At the PBE level, ordered Zr0.5Ti0.5O2 (I-4m2, no. 119) ((001) in-plane biaxial strain of +2%) shows a direction-averaged hole mass m_h (harmonic mean) of 2.486 m_e, an energy difference ΔE with respect to the unstrained lattice of 7.824 meV/atom and an average in-plane normal stress (+ tensile, − compressive) of 4.749 GPa.
At the LDA level, YScIn2N4 (C2, no. 5) (remark: doubtful: it includes the strain energy of another functional's geometry) shows a formation energy of -1.09 eV atom⁻¹.
According to PBE, Ba3Mn4Bi8 (P-1, no. 2) has an atomic volume of 31.7 Å³/atom.
At the MACE-MPA-0 (machine-learned potential) level, ordered Ta0.2Nb0.8N (C2/m, no. 12) shows a bulk elastic modulus of 288 GPa.
According to MACE-MPA-0 (machine-learned potential), LaNi4Au (P-6m2) has a C44 of 54.50 GPa, an isotropic Poisson ratio (VRH) of 0.327, an aggregate compressional wave velocity V_P of 4.340 km/s, a polycrystalline transverse sound velocity of 2.199 km/s and a Debye temperature from elastic wave velocities of 291.1 K.
At the r2SCAN level, B2 MnZn (Pm-3m, no. 221) ((001) in-plane biaxial strain of -0.8%) shows an atomic volume of 14.1 Å³/atom. Measurements on unstrained MnZn (Pm-3m) find a volume of 14.47 Å³/atom (diffraction).
At the PBE0@PBE level, thortveitite-type Mg2As2O7 (C2/m) shows a calculated band gap of 5.84 eV.
According to PET-OMat-S (machine-learned potential), ordered Ga0.2Al0.8N (R3m, no. 160) has a formation energy of -1.26 eV atom⁻¹.